Computed values

Q: What does DFT-r2SCAN give for a random alloy of ScNb0.65Ta0.35O4 in P2/c?
A: The mean atomic volume is 11.6 Å3/atom.

Task: estimate the DFT-r2SCAN result for the random-alloy phase of In<sub>0.65</sub>Y<sub>0.35</sub>TaO<sub>4</sub> in P2/c, No. 13.
Answer: mean atomic volume 12.3 Å3/atom

Q: What does r2SCAN+U give for Mn4Ta2O9 in P-3c1?
A: The mean atomic volume is 11.7 Å3/atom.

Q: What does DFT-r2SCAN give for the random-alloy phase of Co<sub>0.062</sub>Zr<sub>0.938</sub>O<sub>2</sub> in P2<sub>1</sub>/c, No. 14?
A: The mean atomic volume is 11.7 Å3/atom.

Task: estimate the r2SCAN+U result for BaMnP<sub>2</sub>O<sub>7</sub> in P-1, No. 2.
Answer: mean atomic volume 13.3 Å3/atom

Q: What does r2SCAN+rVV10 give for C<sub>14</sub>H<sub>6</sub>Ag<sub>2</sub>N<sub>2</sub>NiO<sub>10</sub> in P-1, No. 2?
A: The mean atomic volume is 10.4 Å3/atom.
As measured, it has a volume of 11.12 Å³/atom (298 K, diffraction).

Q: What does DFT-r2SCAN give for the random-alloy phase of Cu<sub>2</sub>Zn<sub>0.5</sub>Fe<sub>0.5</sub>GeS<sub>4</sub> in I-42m, No. 121?
A: The mean atomic volume is 18.4 Å3/atom.

Task: estimate the DFT-r2SCAN result for ZnGaON in Pca21.
Answer: mean atomic volume 11.6 Å3/atom

Task: estimate the DFT-r2SCAN result for a random alloy of HfRh0.233Co0.767 in Pm-3m.
Answer: mean atomic volume 16.3 Å3/atom

Task: estimate the r2SCAN+rVV10 result for orthorhombic SnSe in Pnma, No. 62.
Answer: mean atomic volume 27.2 Å3/atom
When SnSe (Fm-3m) is measured, the volume is 27.27 Å³/atom (diffraction).

Task: estimate the r2SCAN+rVV10 result for Ta2PtSe2S4 in C2/m.
Answer: mean atomic volume 20.7 Å3/atom

Task: estimate the DFT-r2SCAN result for V<sub>5</sub>Al<sub>2</sub>C<sub>3</sub> in R-3m, No. 166.
Answer: mean atomic volume 11.3 Å3/atom

Task: estimate the r2SCAN+U result for the random-alloy phase of GdAl<sub>0.625</sub>V<sub>0.375</sub>O<sub>3</sub> in Pnma, No. 62.
Answer: mean atomic volume 10.8 Å3/atom

Q: What does DFT-r2SCAN give for the random-alloy phase of Ca<sub>0.75</sub>Ba<sub>0.25</sub>Zn<sub>2</sub>Si<sub>2</sub> in I4/mmm, No. 139?
A: The mean atomic volume is 18.6 Å3/atom.

Q: What does DFT-r2SCAN give for tetrahedrite Cu<sub>12</sub>Sb<sub>4</sub>S<sub>13</sub>?
A: The mean atomic volume is 18.9 Å3/atom.
Experiment gives it a volume of 19.00 Å³/atom (295 K, diffraction).

Q: What does DFT-r2SCAN give for α-Bi<sub>2</sub>Ti<sub>4</sub>O<sub>11</sub>?
A: The mean atomic volume is 12.3 Å3/atom.
In the lab, Bi2Ti4O11 (C2/c) shows a volume of 12.19 Å³/atom (diffraction).

Q: What does r2SCAN+rVV10 give for CdZnSn2As4 in I-4?
A: The mean atomic volume is 26.4 Å3/atom.

Task: estimate the DFT-r2SCAN result for the random-alloy phase of Cu<sub>2</sub>Cd<sub>0.75</sub>Mn<sub>0.25</sub>SnS<sub>4</sub> in I-42m, No. 121.
Answer: mean atomic volume 21.0 Å3/atom

Task: estimate the r2SCAN+rVV10 result for YCBr in C2/m.
Answer: mean atomic volume 21.4 Å3/atom

Task: estimate the r2SCAN+rVV10 result for the random-alloy phase of ZrSe<sub>0.519</sub>Te<sub>1.481</sub> in P-3m1, No. 164.
Answer: mean atomic volume 29.9 Å3/atom

Task: estimate the DFT-r2SCAN result for Cu2MgSiS4 in Pmn21.
Answer: mean atomic volume 18.6 Å3/atom
In experiments on Cu2MgSiS4 (Pmn21), the volume is 18.83 Å³/atom (293 K, diffraction).

Q: What does DFT-r2SCAN give for a random alloy of Hf0.5Zr1.5CuSb3 in P-4m2?
A: The mean atomic volume is 22.1 Å3/atom.

Task: estimate the DFT-r2SCAN result for the random-alloy phase of Lu<sub>0.25</sub>Zr<sub>0.75</sub>Ge<sub>2</sub> in Cmcm, No. 63.
Answer: mean atomic volume 18.6 Å3/atom

Q: What does DFT-r2SCAN give for the random-alloy phase of Zr<sub>0.25</sub>Mn<sub>0.75</sub>Pt<sub>3</sub> in Pm-3m, No. 221?
A: The mean atomic volume is 15.3 Å3/atom.